First-principles data

Calculations on MgPt15 in #229 (without spin polarization) with DFT (r2SCAN) yield a calculated band gap of 0.0 eV.
Calculations on sylvanite AgAuTe4 with hybrid DFT (HSE06) yield a calculated band gap of 0.0 eV. In experiments on it, the band gap is 0 eV (metallic, no gap).
With r²SCAN+rVV10, we obtain for Mg2Pt5Si3 in #36 a calculated band gap of 0.0 eV.
With r²SCAN+rVV10, we obtain for Sb4As3 in R-3m (no spin) a calculated band gap of 0.0 eV.